Simulation summary

PbFCl-type lanthanum fluoroselenide in P4/nmm was studied in HSE06 hybrid DFT, where its calculated Eg equals 2.0 eV. In the lab, LaSeF (P4/nmm) shows a band gap of 2.3 eV (powder, diffuse reflectance).
CdFO2Sb in P21/m (+0.5% biaxial strain in the (100) plane) was studied in HLE17, where its calculated Eg equals 3.2 eV.
Within HSE06 hybrid DFT, Pb2Sn2TeSSe2 in Pm is found to have a calculated Eg of 0.3 eV.
Within GW (G0W0 from r2SCAN), CsKP2Zn2 in P-3m1 is found to have a calculated Eg of 1.4 eV.
Within HSE06+D3, BrCl2Sc in P1 is found to have a calculated Eg of 4.7 eV.
MgSSeZn in Pmm2 (+2% biaxial strain in the (001) plane) was studied in AM05, where its calculated Eg equals 2.0 eV.
Within HSE06 hybrid DFT, Al2SiTe in I-42d is found to have a calculated Eg of 1.6 eV.
Within HSE06 hybrid DFT, Mg3Zr2 in R-3m (+3% biaxial strain in the (0001) plane, other dimensions held) is found to have a calculated Eg of 0.0 eV.
AuGeSc in P63mc (+1% uniaxial strain along [11-20]) was studied in HSE06 hybrid DFT, where its calculated Eg equals 0.0 eV.
Within DFT (PBEsol), Al4AuCaGe2 in R-3m is found to have a calculated Eg of 0.0 eV.
Nb3Sc4Si4V in I-42m was studied in DFT (PBEsol), where its calculated Eg equals 0.0 eV.
Within r2SCAN+SOC, TaN (tantalum(III) nitride) in Pm-3m is found to have a calculated Eg of 0.0 eV. When TaN (ε, hexagonal, P-62m) is measured, the band gap is 0 eV (a metal, no gap).
InAl2NP2 in P3m1 (at 8 GPa) was studied in PBE0, where its calculated Eg equals 1.8 eV.
Within HSE12s, RbTlCuAuI4 in C2 (-0.5% uniaxial strain along [100]) (remark: doubtful: the k-points may have missed a band edge, or a crossing of bands) is found to have a calculated Eg of 3.8 eV.
GdTeCl in P4/nmm was studied in HSE06 hybrid DFT, where its calculated Eg equals 0.9 eV.
CSi6Sn3 in Imm2 (at 1 GPa) was studied in HSE06 hybrid DFT, where its calculated Eg equals 0.0 eV.
Within PBE0, BaMg2O3 in Immm (+1.6% biaxial strain in the (100) plane) is found to have a calculated Eg of 5.4 eV.
Within HSE06 hybrid DFT, A15 IrV3 (-3% uniaxial strain along [001]) is found to have a calculated Eg of 0.0 eV. As measured, unstrained IrV3 (A15, Pm-3n) has a band gap of 0 eV (a metal, no gap).
Within HSE12s, W2IrCo in I4/mmm is found to have a calculated Eg of 0.0 eV.
Within r2SCAN meta-GGA, Sr5MgS6 in C2/m (+1.2% uniaxial strain along [010]) is found to have a calculated Eg of 3.0 eV.
CoNb4 in I4/m (on the lattice of Nb4Rh) was studied in HSE06 hybrid DFT, where its calculated Eg equals 0.0 eV.
Within revTPSS, CaIn2P2 in R-3m is found to have a calculated Eg of 0.6 eV.
NiBi2 in C2/m was studied in rev-vdW-DF2, where its calculated Eg equals 0.0 eV.
Cs4HgP2 in R-3m was studied in GW (G0W0 from r2SCAN), where its calculated Eg equals 1.6 eV.